Crystal, Symmetry, Case, Functional, Remark, Result, experimental value
palladium diphosphide (PdP2), "C2/c, no. 15", -, GLLB-SC, -, computed bandgap energy 0.87 eV, band gap 0.65 eV
Cu3Au, "P6_3/mmc, no. 194", -, DFT-r2SCAN, -, crystal density 12.36 g/cc; average distance from each atom to its closest neighbor 2.576 Å; unit-cell parameter a 5.294 Å; cell length c 4.291 Å; mean distance between the gold site and the 12 closest atoms 2.657 Å, -
NiPtZr2Ge2, "R3m, no. 160", -, CAM-B3LYP, -, elastic constant C33 288.5 GPa; elastic constant C44 79.70 GPa; Hill-averaged Poisson ratio 0.278; isotropic aggregate VP 5.523 km/s; shear sound speed (polycrystalline) 3.063 km/s; ΘD (elastic) 386.3 K, -
InAlSiS, "Cc, no. 9", -, DFT-r2SCAN, doubtful, average electron effective mass 0.29 m₀, -
ordered CdS0.75Se0.25, "I4/mmm, no. 139", -2% uniaxial strain along [100], HISS, -, computed minimum direct band gap 2.253 eV; strain energy Es 2.837 meV atom⁻¹; uniaxial stress σ (positive in tension) -2.253 GPa, -
AuK5Br4, "C2/m, no. 12", -, DFT-r2SCAN, -, static relative permittivity 5.1, -
Sn2YN3, "I4/mmm, no. 139", -, DFT-HSE06, -, D(E) averaged from about 0.2 eV below to about 0.2 eV above EF 0.253 states/eV per atom, -
Rb2SeI4, "I4/mmm, no. 139", -, LAK, -, average electron effective mass 0.47 m₀, -
Zn2KBO3Cl2, "R32, no. 155", -, DFT-r2SCAN, -, computed bandgap energy 4.35 eV, optical gap 6.39 eV (UV absorption)
SnAuCu, "I4/mmm, no. 139", +3% uniaxial strain along [110], DFT-r2SCAN, -, D(E) averaged from about 0.2 eV below to about 0.2 eV above EF 0.292 states/eV per atom; strain energy Es 2.942 meV atom⁻¹; uniaxial stress σ (positive in tension) 1.659 GPa, -
rutile titanium dioxide, "P4_2/mnm, no. 136", -, DFT-PBEsol, without LO-TO splitting, highest-frequency Γ mode without LO–TO splitting 795 cm⁻¹, "highest zone-centre phonon 826 cm⁻¹ (rutile, Raman)"
Cu3Hg2Ti, "P-3m1, no. 164", -, DFT-PBEsol, -, ΔEf 0.05 eV atom⁻¹, -